Simulation summary

compound, symmetry, case, theory, mean atomic volume [Å³ per atom], experiment
Sn4Ni3Pt2, #156, -, LDA, 16.8, -
NiRuTiHf, #99, -, PBEsol, 14.8, -
GaCu2Co2Sb, #187, -, PBEsol, 12.9, -
Al2Ga4PSb5, #156, +2.25% uniaxial strain along [1-100], vdW-DF2, 31.2, -
Al2Ni3PdTi2, #156, -, PET-OMat-S (machine-learned potential), 14.0, -
Mo3Te4, R-3, +0.8% biaxial strain in the (11-20) plane, HSE06, 25.8, "unstrained Mo3Te4 (R-3): volume 24.94 Å³/atom (293 K, diffraction)"
C8H18N2Te4, C2/m, -, r2SCAN+D3(BJ), 13.7, -
C5H4N2O3S2, P-1, at 4 GPa, HSE06+D3, 9.5, "C5H4N2O3S2 (P-1) at ambient pressure: volume 11.38 Å³/atom (293 K, diffraction)"
ZrSi4C5, P3m1, -, r²SCAN, 11.5, -
ZrGeO4, Cm, -, PBEsol, 12.9, ZrGeO4 (I41/a): volume 10.41 Å³/atom (diffraction)
SnPtSe4, C2/m, -, rev-vdW-DF2, 23.8, -
Ga3NAs2, #119, -0.8% biaxial strain in the (001) plane, r²SCAN, 18.3, -
IrHfSb, #129, -, PBEsol, 21.7, -
GePb8C3, #156, +0.5% biaxial strain in the (0001) plane, r2SCAN+rVV10, 26.3, -
Ga2ZnSiO6, #187, at 2 GPa, r2SCAN+D3(BJ), 10.2, -
CmSe2, #225, -, r²SCAN, 27.3, -
Mn2YC2, #139, spins alternating (110) planes, r²SCAN, 11.6, -
Pt3V2S3Se7, #156, -, r2SCAN+D3(BJ), 19.9, -
TiZnF6, #148, -, r²SCAN, 12.7, -
D019 SnTi3, #194, +0.75% uniaxial strain along [0001], r²SCAN, 17.9, -
Mg6Ba5, #187, -, SCAN+rVV10, 39.5, -
ZnBe3Te3S, #44, Cm order with 42% unlike pairs, PET-OMAD-S+D3(BJ) (machine-learned potential), 20.6, -
Zn6AgCuMg, #8, +0.75% biaxial strain in the (010) plane, PBEsol, 14.5, -
SiSSe, #14, -1% uniaxial strain along [001], r2SCAN+D3(BJ), 24.8, -
Mg4Hg2SeTe5, #156, -, BEEF-vdW, 34.6, -
Ni4Ti3Ge4, #71, -0.5% biaxial strain in the (001) plane, vdW-DF3-opt1, 13.5, -
Mn6Fe3Co2Ni, Cm, Cm order with 67% unlike pairs, MEAM (force field), 11.8, -
Zn4Sr2Ba, #71, -, HISS, 31.2, -
ordered Hg0.5Zn0.5Se, #8, -, PET-MAD-S 1.6 (machine-learned potential), 26.1, -
Sn2PdCa, #62, -, PBEsol, 22.8, -
GaFe6Ge, #123, -1.5% biaxial strain in the (001) plane, rSCAN, 12.0, -
Cd2GeSe4, #39, -, PET-OMAD-S (machine-learned potential), 26.0, -